When Sc4AsS3 (I4/mmm, No. 139) is calculated with r2SCAN, the cell volume per atom is 18.5 Å3/atom.
We ran MACE-MPA-0 (machine-learned potential) on Na2TaBiS6 (R-3) and found that its E_f is -0.55 eV per atom.
When Mo3S4 (R-3) (at 6 GPa) is calculated with non-SCC DFTB+LJ (tight binding), the cell volume per atom is 19.9 Å3/atom. Experimentally, Mo3S4 (R-3) at ambient pressure has a volume of 18.99 Å³/atom (diffraction).
When Ta2PdPtGe2 (Pmc21, No. 26) is calculated with r2SCAN, the average DOS within approximately ±0.4 eV of the Fermi level is 0.497 states/eV per atom.
We ran PBEsol+DMFT on VAu7 (I4/mmm, No. 139) and found that its maximum PM-phase persistent d-shell moment is 3.005 Bohr magnetons and its largest instantaneous d-electron local moment is 3.249 Bohr magnetons.
When CrRuIr2 (P4/mmm) is calculated with SCAN (remark: doubtful), the cell volume per atom is 13.2 Å3/atom.
We ran r2SCAN on AlCo3Ag (R3m, No. 160) and found that its computed bandgap energy is 0.00 eV.
When MgCd3SeTe3 (R3m, No. 160) is calculated with LDA, the E_f is -0.50 eV per atom.
We ran PBEsol on CuScSeTe (R3m, No. 160) (-4.5% strain along [11-20], no Poisson relaxation) and found that its energy difference ΔE with respect to the unstrained lattice is 14.15 meV/atom and its uniaxial stress (tension positive) is -3.598 GPa.
We ran LAK on ZrAl3-type Pd3In (I4/mmm) (+1.5% uniaxial strain along [001]) (remark: doubtful: the average over energy may be far from the value at the Fermi level itself, and can even change the other way) and found that its average DOS within approximately ±0.2 eV of the Fermi level is 0.251 states/eV per atom.
When KGeP (P63mc, No. 186) is calculated with r2SCAN, the E_f is -0.38 eV per atom.
When TiNi3SiGe (P-6m2, No. 187) is calculated with PET-OMat-S (machine-learned potential), the E_f is -0.26 eV per atom.
We ran LDA on CuAl3As2Te2 (P-4m2, No. 115) and found that its cell volume per atom is 24.1 Å3/atom.
We ran AM05 on WGa12 (Im-3, No. 204) and found that its average DOS within approximately ±0.4 eV of the Fermi level is 0.317 states/eV per atom.
When Sn3Se4Te2 (P3m1, No. 156) is calculated with TM, the average DOS within approximately ±0.2 eV of the Fermi level is 0.493 states/eV per atom.
We ran PET-OMat-S (machine-learned potential) on Mn2SnPb3 (Fmm2, No. 42) (+2.4% (001) biaxial strain, out-of-plane dimension fixed) and found that its energy difference ΔE with respect to the unstrained lattice is 7.094 meV/atom and its average in-plane normal stress (+ tensile, − compressive) is 1.881 GPa.
When Ag3AlGa2S6 (P31c, No. 159) is calculated with HSE06, the E_f is -0.58 eV per atom.
When Ti8NiHg3 (P4/mmm, No. 123) is calculated with r²SCAN+rVV10, the E_f is -0.17 eV per atom.
When NaWF6 (Fm-3m) is calculated with r²SCAN+rVV10, the computed bandgap energy is 0.00 eV.
We ran r²SCAN+D3(BJ) on vacancy-ordered double perovskite Rb2PdBr6 and found that its computed minimum direct energy gap is 0.633 eV.
When Sc2VPO8 (I-4m2, No. 119) is calculated with r2SCAN, the directionally averaged hole effective mass (harmonic mean) is 5.194 m_0.
When Mg2PbSnTe4 (P2/m, No. 10) is calculated with PBEsol (remark: without LO-TO splitting), the ω_max(Γ) is 200 cm^-1.
We ran PBEsol on FeIr2Zn (P4/mmm, No. 123) (remark: not the ground state) and found that its volumetric mass density is 16.11 g/cm³, its ⟨dNN⟩ is 2.577 Å, its unit-cell parameter a is 2.698 Å, its unit-cell edge length c is 7.163 Å and its average Fe-site bond length (12 nearest neighbors) is 2.590 Å.
When MgAg2GeSe4 (Fmm2, No. 42) is calculated with PET-MAD-S 1.6 (machine-learned potential), the cell volume per atom is 25.8 Å3/atom.
We ran HSE06 on Ca2Ga2O5 (Ima2, No. 46) ((001) plane strained biaxially by +2%) and found that its computed minimum direct energy gap is 3.569 eV.
We ran r2SCAN on Ti3Ir2NiIn2Si (Amm2, No. 38) (ordered Pm structure with 30% unlike-atom pairs) and found that its cell volume per atom is 15.6 Å3/atom.
When Ga2Al3P5 (Cm, No. 8) is calculated with PBEsol, the cell volume per atom is 20.3 Å3/atom.
When CoTi2S4 (C2/m, No. 12) is calculated with RPA@r²SCAN (remark: doubtful: it includes the strain energy of another functional's geometry), the E_f is -1.30 eV per atom.
When Zr3N (P6322, No. 182) is calculated with MS1, the computed bandgap energy is 0.00 eV.
When anatase TiO2 (I41/amd) (-0.5% uniaxial strain along [100]) is calculated with LAK, the threshold energy for strong absorption (10 per micrometer) is 3.350 eV, the spectral reflectance at 589 nm is 19.70 %, the RI at 589 nm is 2.596, the k (589 nm) is 0.000, the RI at 193 nm is 1.956 and the k (193 nm) is 1.000. In the lab, unstrained TiO2 (anatase, I41/amd) shows a refractive index of 2.55 (visible).
When C6H6In2Br2Se4 (P-1, No. 2) (at p = 1 GPa) is calculated with CAM-B3LYP+SOC, the computed minimum direct energy gap is 6.710 eV.
We ran HSE06 on BaPd2Te4 (P21/m, No. 11) and found that its volumetric mass density is 6.444 g/cm³, its ⟨dNN⟩ is 2.754 Å, its unit-cell parameter a is 7.346 Å, its b is 7.691 Å, its unit-cell edge length c is 8.209 Å and its lattice angle β of the conventional cell is 107.0 °.